hexagonal GdH3O3
functional: PBE
net magnetic moment: 1.00 μB/atom
experiment: saturation moment per atom 0.9986 μB (powder, in a saturating field, 2 K, SQUID magnetisation)

monoclinic S6TiZr2 (C2/m, monoclinic)
functional: rev-vdW-DF2
formation energy: -1.61 eV/atom

C49 Si2Zr, biaxially strained by -1% in the (001) plane
functional: vdW-DF2
density of states within about 0.2 eV of the Fermi level: 0.259 states/eV per atom
energy relative to the unstrained cell: 2.218 meV/atom
mean in-plane stress, positive in tension: -2.063 GPa

trigonal Cd2SSe2TeZn2 (P3m1, trigonal)
functional: PBEsol
lattice constant a: 4.156 Å
lattice constant c: 13.71 Å
density: 5.448 g/cm³
mean distance to the nearest neighbour: 2.488 Å

rhombohedral AlGa2InO6 (R3, rhombohedral)
functional: HSE06@PBE
calculated smallest direct gap: 4.098 eV

orthorhombic Ga2InP3 (Cmc2_1, orthorhombic)
functional: HSE06@PBE
calculated band gap: 1.80 eV

orthorhombic MoN2W (Pmma, orthorhombic), +3% uniaxial deformation along [010]
functional: SevenNet-l3i5 (machine-learned potential)
energy relative to the unstrained cell: 8.628 meV/atom
uniaxial stress, positive in tension: 8.602 GPa

rhombohedral Al2PSb (R3m, rhombohedral), biaxially strained by +1% in the (0001) plane
functional: LDA
energy relative to the unstrained cell: 2.218 meV/atom
mean in-plane stress, positive in tension: 1.448 GPa

WC-type NW, external pressure of 4 GPa
functional: PBE
volume: 10.2 Å³/atom
experiment: NW (P-6m2) at ambient pressure: volume 10.23 Å³/atom (diffraction)

hexagonal AgGaO2 (P6_3/mmc, hexagonal), constrained to the AgAlO2 lattice
functional: HSEsol
calculated band gap: 2.32 eV
experiment: unstrained AgGaO2 (α, delafossite, R-3m): band gap 2.38 eV

tetragonal CuLa2O6Ti (P4/mmm, tetragonal), external pressure of 6 GPa
functional: PBEsol
lattice constant a: 3.811 Å
lattice constant c: 7.892 Å
density: 7.029 g/cm³
mean distance to the nearest neighbour: 2.044 Å
mean distance from the Cu site to its 6 nearest neighbours: 1.955 Å

rhombohedral GeSi (R3m, rhombohedral), biaxially strained by +0.5% in the (11-20) plane
functional: HSE06
calculated band gap: 1.00 eV
experiment: Si0.5Ge0.5 (alloy, amorphous): optical gap 1.43 eV (film, hydrogenated a-Si,Ge:H, about 50 at.% Ge, magnetron sputtered, Tauc plot)

rocksalt SbY (Fm-3m, cubic)
functional: PBE
density: 5.857 g/cm³
mean distance to the nearest neighbour: 3.102 Å
lattice constant a: 6.205 Å
mean distance from the Y site to its 6 nearest neighbours: 3.102 Å
experiment: density 5.97 g/cm³ (298 K), a = 6.165 Å (single crystal, 293 K, single-crystal X-ray diffraction)

monoclinic GeN4SiZn2 (Pc, monoclinic)
functional: PBE
remark: doubtful
formation energy: -0.48 eV/atom

cubic Pb4SSe3 (Pm-3m, cubic)
functional: MACE-MPA-0 (machine-learned potential)
volume: 29.5 Å³/atom

tetragonal HfO4Zr (P-4m2, tetragonal), ε = +1.6% along [110], all other strain components zero
functional: PBEsol
remark: without LO-TO splitting
highest zone-center phonon frequency: 643 cm-1

hexagonal AgGa2Zr6 (P-62m, hexagonal)
functional: SevenNet-0 (machine-learned potential)
bulk modulus: 101 GPa

hexagonal LaLuRu6Si4 (P6/mmm, hexagonal)
functional: PET-OMAD-S (machine-learned potential)
remark: without LO-TO splitting
highest zone-center phonon frequency: 467 cm-1

monoclinic Al2As2InSb (Cm, monoclinic), constrained to the GaAl2As2Sb lattice
functional: PBE
mean distance to the nearest neighbour: 2.490 Å
mean distance from the In site to its 4 nearest neighbours: 2.658 Å

Se2W, nanosheet, constrained to the PtSe2 lattice
functional: PBEsol
mean distance to the nearest neighbour: 2.595 Å
height between the outermost atoms: 2.945 Å
mean distance from the W site to its 6 nearest neighbours: 2.595 Å

Ag2BiSbS4 (C2/m)
functional: PBEsol
volume: 20.8 Å³/atom

hexagonal C3Mo2Ti (P-6m2, hexagonal)
functional: PBEsol
remark: doubtful: it includes the strain energy of another functional's geometry
formation energy: -0.21 eV/atom

trigonal Mg2SSe5Zn4 (P3m1, trigonal), biaxially strained by -0.8% in the (0001) plane
functional: PW91
energy relative to the unstrained cell: 1.162 meV/atom
mean in-plane stress, positive in tension: -0.866 GPa

cubic perovskite RbMgF3 (Pm-3m)
functional: r2SCAN
remark: without LO-TO splitting
highest zone-center phonon frequency: 405 cm-1

Sc2InAlO6 (R3)
functional: PBE
mean electron effective mass: 0.52 m_e

BaSr2Ti3O9 (P-3m1), +2% biaxial strain in the (0001) plane
functional: rigid-ion Morse (force field)
energy relative to the unstrained cell: 11.06 meV/atom
mean in-plane stress, positive in tension: 6.939 GPa

orthorhombic F4MnPd (Cmmm, orthorhombic)
functional: PBEsol
volume: 13.2 Å³/atom

monoclinic Hg2Mn3O8 (C2/m, monoclinic)
functional: PBE
mean electron effective mass: 1.36 m_e

orthorhombic O3SrTi (Imma, orthorhombic), -1.5% uniaxial deformation along [100]
functional: PBEsol
longest distance from Ti to its first shell of neighbours: 1.960 Å
mean transverse strain: 0.360 %

orthorhombic Mo2Se8TaW (Pmm2, orthorhombic)
functional: PBE
remark: doubtful: it includes the strain energy of another functional's geometry
formation energy: -0.66 eV/atom

tetragonal Al2AsSb (P-4m2, tetragonal)
functional: PET-OMat-S (machine-learned potential)
lowest optical phonon at the zone centre (negative if imaginary): 78.00 cm⁻¹

tetragonal Ba2FSb (P4/mmm, tetragonal)
functional: SevenNet-0 (machine-learned potential)
shear modulus (Hill average): 13.12 GPa
Young's modulus (Hill average): 34.29 GPa
elastic constant C11: 54.62 GPa
elastic constant C12: 25.99 GPa
elastic constant C13: 14.23 GPa
elastic constant C33: 49.80 GPa